rSCAN predicts that the (111) surface of K2Te (space group Fm-3m) (9.5 Å film) has a calculated E_g of 2.4 eV.

HSE06 gives CdBiO2Br (space group P21/m) a calculated E_g of 3.7 eV. As measured, CdBiO2Br (alloy, I4/mmm) has a band gap of 2.76 eV (nanostructure, diffuse reflectance).

PBE predicts that Hg2TeS (space group P-4m2) has a calculated E_g of 0.0 eV.

r2SCAN gives BaCu2As2 (space group I4/mmm) a calculated E_g of 0.0 eV.

GLLB-SC gives a two-dimensional (2D) nanosheet of ordered Cd0.5Zn0.5Br2 (space group C2/m) (2L) a calculated E_g of 5.1 eV.

PBE0 predicts that the scandium orthophosphate(100) surface (space group I-4) (t_film = 11.4 Å) has a calculated E_g of 5.2 eV. In the lab, bulk ScPO4 (I41/amd) shows a band gap of 7.2 eV.

PBE gives the ordered In0.5Ga0.5As(11-20) surface (space group P3m1) (t_film = 8.4 Å) a calculated E_g of 1.1 eV. In the lab, In0.5Ga0.5As (alloy) shows a band gap of 0.8 eV (polycrystal, 100 K, direct, n = 5e16 to 2.5e18 cm-3, photoconductivity).

PBE0@PBE predicts that Cs2Y2Hg2SeS5 (space group Amm2) has a calculated E_g of 3.5 eV.

BLYP+D3 predicts that a two-dimensional (2D) nanosheet of ZnPS3 (space group C2/m) (layer count 1) has a calculated E_g of 2.4 eV. Experiment gives bulk ZnPS3 (C2/m) a band gap of 3.3 eV (optical absorption).

PBE gives the (10-10) surface of RuNi (space group R-3m) (6.1 Å film) a calculated E_g of 0.0 eV.

HSE06 gives a (001)-oriented film of potassium chloride (approx. thickness 12 Å, Na instead of the outermost K) a calculated E_g of 6.0 eV.

MS2 predicts that the TaWGeSi3(010) surface (space group Amm2) (t_film = 4.6 Å) has a calculated E_g of 0.0 eV.

revPBE gives the YPtZn(110) surface (space group I4mm) (t_film = 5.0 Å) a calculated E_g of 0.0 eV.

revPBE predicts that the NbW3(010) surface (space group Cmmm) (t_film = 4.5 Å) has a calculated E_g of 0.0 eV.

HSE06 gives a (110)-oriented film of Ca2SrPBi (around 9 Å in thickness, indices relative to the ordered structure's axes, outermost Bi exchanged for Sb) a calculated E_g of 0.8 eV.

PBE gives the NbZrCN(110) surface (space group P4/mmm) (t_film = 6.7 Å) a calculated E_g of 0.0 eV.

PBE0@PBE predicts that GaAlN2 (space group P-4m2) has a calculated E_g of 4.7 eV.

PBE gives ordered Sn0.5Ge0.5Te (space group R3m) a calculated E_g of 0.2 eV.

PBE gives CsRbAu2Se2 (space group Amm2) a calculated E_g of 1.7 eV.

r2SCAN predicts that the (010) surface of Ga2AlAs2Sb (space group Cm) (8.4 Å film) has a calculated E_g of 1.2 eV.

HSEsol predicts that ordered InP0.5As0.5 (space group P-4m2) has a calculated E_g of 0.5 eV.

HSE06@PBE gives a two-dimensional (2D) nanosheet of W2MoS4Se2 (space group Cm) (2L) a calculated E_g of 1.9 eV.

PBE predicts that the fluorite strontium fluoride(110) surface (space group Fm-3m) (t_film = 12.0 Å) (remark: doubtful) has a calculated E_g of 6.0 eV.

PBE0@PBE predicts that a two-dimensional (2D) nanosheet of aluminum monoselenide has a calculated E_g of 3.4 eV.

PBE gives body-centered tetragonal carbon a calculated E_g of 2.4 eV. As measured, C (phase not stated) has a band gap of 5.33 eV (insulating carbon (diamond)).

HSE06 gives the (010) surface of In4GaAs5 (space group Imm2) (10.8 Å film) a calculated E_g of 1.2 eV. Experimentally, In0.8Ga0.2As (alloy, zinc blende, F-43m) has a band gap of 0.52 eV (film, 300 K, photoluminescence).

HSE06 gives sodium orthotitanate (space group P-1) a calculated E_g of 4.9 eV.

PBEsol+D3(BJ) gives the LaSO(110) surface (space group Cmce) (t_film = 8.1 Å) a calculated E_g of 1.9 eV. As measured, LaSO (Cmce) has an optical gap of 2.56 eV (the onset of absorption within the sulphur pairs, at an unstated temperature, by diffuse reflectance, on a powder).

HSE06 gives ordered CdS0.5Te0.5 (space group P3m1) a calculated E_g of 0.9 eV.

HSE06@PBE predicts that AsN (space group Cmc21) has a calculated E_g of 2.1 eV.

LDA gives WMoS2Se2 (space group Cm) a calculated E_g of 0.7 eV. Experimentally, WMoS2Se2 (alloy, P63/mmc) has an optical gap of 1.74 eV (nanostructure, UV-Vis absorbance).

HSE06@PBE gives Ca3SSe2 (space group P-6m2) a calculated E_g of 3.3 eV.